r2SCAN+rVV10 predicts that K3YAs2S8 [#15] has a mean atomic volume of 26.7 Å³ per atom.

r²SCAN gives SbO2F [Pnna] a mean atomic volume of 14.1 Å³ per atom.

r²SCAN gives CuSe3O9 [Cc] a mean atomic volume of 15.5 Å³ per atom.

r2SCAN+rVV10 predicts that CsBr2F [#123] has a mean atomic volume of 32.2 Å³ per atom.

r2SCAN+rVV10 gives LiLaSnTe3 [#11] a mean atomic volume of 31.7 Å³ per atom.

r²SCAN gives Ti3TaMn [#12] a mean atomic volume of 15.7 Å³ per atom.

r2SCAN+rVV10 gives PtI2Cl2 [Cmmm] a mean atomic volume of 27.8 Å³ per atom.

r²SCAN predicts that Pu2TcAu [#123] has a mean atomic volume of 21.5 Å³ per atom.

r2SCAN+rVV10 predicts that KTlIn2Cl8 [I-4] has a mean atomic volume of 29.5 Å³ per atom.

r²SCAN gives K4Ti2(PO4)F9 [P21/c] a mean atomic volume of 15.4 Å³ per atom. Experiment gives K4Ti2(PO4)F9 (P21/c) a volume of 15.61 Å³/atom (298 K, diffraction).

r²SCAN gives Ca2CuRuO6 [#5] a mean atomic volume of 11.2 Å³ per atom.

r²SCAN gives Mg2Pt9Ga [P4/mmm] a mean atomic volume of 15.1 Å³ per atom.

r²SCAN predicts that LaYAgAu [#38] has a mean atomic volume of 26.1 Å³ per atom.

r²SCAN predicts that CrPd6Au5 [#71] has a mean atomic volume of 15.9 Å³ per atom.

r²SCAN gives V2W6Al [#12] a mean atomic volume of 15.2 Å³ per atom.

r²SCAN gives PtAu2In6 [Immm] a mean atomic volume of 22.9 Å³ per atom.

r²SCAN gives Pd5AuAs [#123] a mean atomic volume of 16.0 Å³ per atom.

r2SCAN+rVV10 predicts that Ba5Sb2 [#15] has a mean atomic volume of 47.4 Å³ per atom.

r2SCAN+rVV10 gives Na3PaU2Se6 [#12] a mean atomic volume of 25.9 Å³ per atom.

r2SCAN+rVV10 gives TmMgInBr6 [#163] a mean atomic volume of 32.9 Å³ per atom.

r²SCAN predicts that Ta5VW4 [#123] has a mean atomic volume of 16.7 Å³ per atom.

r²SCAN predicts that V3C2 [R-3c] has a mean atomic volume of 10.2 Å³ per atom.

r2SCAN+rVV10 gives Fr2NiP2 [#63] a mean atomic volume of 30.7 Å³ per atom.

r²SCAN predicts that RhGeO4 [Cmmm] has a mean atomic volume of 9.9 Å³ per atom.